| compound | symmetry | system | functional | remark | result | experiment |
|---|---|---|---|---|---|---|
| Hf2Zr5C7 | R-3m | neutral C-site vacancy (VC) (site 3 of 4), 42-atom supercell, elemental reference states | MACE-MPA-0 (machine-learned potential) | - | E_form 1.07 eV | - |
| (110)-oriented CoNi4 surface | I4/m | 7.8 Å thick | DFT-r2SCAN | - | D(E) averaged from about 0.2 eV below to about 0.2 eV above E_F 1.063 states/eV per atom; degree of spin polarisation around E_F -71.40 %; maximum local spin moment 2.055 μB | - |
| Mg2VO4 | Fd-3m | Fe on the vanadium site (Fe_V), 1 in every 4 substituted | DFT-HSE06 | - | D(E) averaged from about 0.4 eV below to about 0.4 eV above E_F 0.006 states/eV per atom; total magnetization of the cell 7 μB; maximum local spin moment 4.019 μB | - |
| Rh2PtNi | P4/mmm | Li on the Ni site (LiNi), 1 in every 8 substituted | DFT-r2SCAN | - | energy of substitution -0.54 eV | - |
| CaCuPtO4 | Imma | - | DFT-r2SCAN | - | maximum local spin moment 0.613 μB | - |
| ordered In0.4Ga0.6P | C2 | neutral native P interstitial (P_i), 30-atom supercell, elemental reference states | DFT-HSE06 | doubtful: it includes the strain energy of another functional's geometry | E_form 3.42 eV | - |
| BaYMnS4 | P2_1/m | neutral Mn antisite on the Y site, 28-atom cell | r2SCAN+rVV10 | - | D(E) averaged from about 0.4 eV below to about 0.4 eV above E_F 0.261 states/eV per atom; degree of spin polarisation around E_F 95.90 %; total magnetization of the cell 20 μB; maximum local spin moment 4.106 μB | - |
| Zr4SiC2 | Cmcm | - | DFT-PBEsol | - | Debye temperature from elastic constants 527.9 K | - |
| HfCuGaAl | Pmmm | neutral Cu-on-Al antisite defect (CuAl), 32-atom supercell, elemental reference states | DFT-PBEsol | - | E_form 0.82 eV | - |
| ZrCu9In2 | R-3m | - | DFT-HSE06 | - | D(E) averaged from about 0.4 eV below to about 0.4 eV above E_F 0.357 states/eV per atom | - |
| MgPdF6 | R-3 | - | PET-MAD-S 1.6+D3(BJ) (machine-learned potential) | - | cell volume per atom 11.7 Å³/atom | volume = 12.06 Å³/atom (diffraction) |
| HfPt3Pd4 | C2/m | Ti on the Hf site (TiHf), 1 in every 4 substituted | DFT-r2SCAN | - | D(E) averaged from about 0.4 eV below to about 0.4 eV above E_F 0.788 states/eV per atom | - |
| ordered BaSi0.75Ge2.25 | Cm | - | DFT-PBEsol | - | calculated band-gap energy 0.00 eV | - |
| (110)-oriented MgNbZn2 surface | P4/mmm | 8.3 Å thick | DFT-r2SCAN | - | electron work function 3.98 eV | - |
| CsKAs3 | Fmmm | - | DFT-HSE06 | - | orientationally averaged effective hole mass (harmonic average) 0.501 m_0 | - |
| RhCo3Al4 | P4/mmm | neutral Al-on-Rh antisite, 32-atom cell | DFT-r2SCAN | doubtful | greatest distance moved by any host atom 0.079 angstrom | - |